intermetallic V6PdGa in Pm-3 by r2SCAN => V/N 13.8 Å^3/atom
MgScAlO4 in P2/m by r2SCAN => V/N 10.7 Å^3/atom
Cu2MnTe2 in P2/c by r2SCAN+rVV10 => V/N 21.0 Å^3/atom
TbRh3In2 in P-3m1 by r2SCAN => V/N 17.5 Å^3/atom
calcium aluminum oxide (Ca3Al2O6) in R3 by r2SCAN+rVV10 => V/N 13.6 Å^3/atom; vs lab value: Ca3Al2O6 (Pm-3m): volume 13.43 Å³/atom (diffraction)
calcium palladium antimonide (Ca2Pd6Sb) in C2/m by r2SCAN => V/N 19.1 Å^3/atom
intermetallic La3Tb in I4/mmm by r2SCAN => V/N 35.9 Å^3/atom
zirconium aluminum carbide (Zr4AlC3) in P63/mmc by LDA => V/N 14.6 Å^3/atom
cubic ScB12 by PBEsol => V/N 7.7 Å^3/atom; vs lab value: volume 7.80 Å³/atom (diffraction)
filled skutterudite CeOs4Sb12, without spin polarization by r2SCAN => V/N 24.0 Å^3/atom
scandium nickel germanide (Sc2Ni3Ge5) in Ibam by r2SCAN => V/N 15.4 Å^3/atom
TlHgAsS3 in Cmce by r2SCAN+rVV10 => V/N 25.1 Å^3/atom; vs lab value: volume 25.02 Å³/atom (diffraction)
BiAl7Si16O42(O2)3 in P1 by r2SCAN+rVV10 => V/N 12.1 Å^3/atom
lanthanum zirconium nitride (La4ZrN4) in P-3m1, without spin polarization by r2SCAN => V/N 18.9 Å^3/atom
Zn2InSbO6 in R3 by r2SCAN => V/N 11.4 Å^3/atom
intermetallic TaRh5Ga4 in R-3m by r2SCAN => V/N 14.1 Å^3/atom
ordered Hg0.25Zn0.75S in Pmn21 by r2SCANh => V/N 21.0 Å^3/atom
K2BeO2 in P21/c by r2SCAN => V/N 15.9 Å^3/atom
intermetallic Mg2RhIn5 in Cmcm by r2SCAN => V/N 22.0 Å^3/atom
Ba2SiSe4 in P21/m by r2SCAN+rVV10 => V/N 30.1 Å^3/atom
ScHf5N5 in C2/m by r2SCAN => V/N 12.6 Å^3/atom
lithium lanthanum arsenide (Li3LaAs2) in P-3m1 by r2SCAN+rVV10 => V/N 19.1 Å^3/atom
hafnium copper nitride (Hf2CuN) in Cmcm by r2SCAN => V/N 14.4 Å^3/atom
strontium gallium oxide (Sr3Ga2O6) in R3c by r2SCAN => V/N 16.0 Å^3/atom